DFT results

KZnN in I4/mmm, #139
functional: r2SCAN+rVV10
volume: 21.9 Å³ per atom

triiron aluminide in P4/mmm, #123
functional: r²SCAN
volume: 12.2 Å³ per atom

BeAl2O4 in Fd-3m
functional: HSE
volume: 8.1 Å³ per atom
observed: BeAl2O4 (Pnma): volume 8.16 Å³/atom (diffraction)

K11Zn8InF28 in C2/m
functional: r2SCAN+rVV10
volume: 14.3 Å³ per atom

SrCu16Be7SnSi7Te32 in P-42m, #111
functional: HSEsol
volume: 25.4 Å³ per atom

alpha-molybdenum trioxide in Pnma, #62, no spin
functional: r2SCAN+rVV10
volume: 12.4 Å³ per atom
observed: MoO3 (Pnma): volume 12.68 Å³/atom (diffraction)

Mg31Pd2Zr15O64 in Pm, #6
functional: r²SCAN
volume: 12.9 Å³ per atom

MgAs2O6 in C2/c, #15
functional: HSE
volume: 13.4 Å³ per atom

UHf3C4 in I-43m, #217
functional: r²SCAN
volume: 13.2 Å³ per atom

NaGdI4 in P2/m, #10
functional: r²SCAN
volume: 42.3 Å³ per atom

Ti2Co2AlSi in P21/m, #11
functional: r²SCAN
volume: 13.5 Å³ per atom

Au3Al8 in Cmmm, #65
functional: r²SCAN
volume: 17.8 Å³ per atom

CsLaIr4Ge4 in P4/nmm, #129
functional: GGA-PBEsol
volume: 21.3 Å³ per atom

GaZr2O4(AsO4) in I-4
functional: r²SCAN
volume: 10.6 Å³ per atom

Pd3Hg in P63/mmc, #194
functional: r²SCAN
volume: 16.2 Å³ per atom

tantalum ditelluride in C2/m, #12
functional: r2SCAN+D4
volume: 27.0 Å³ per atom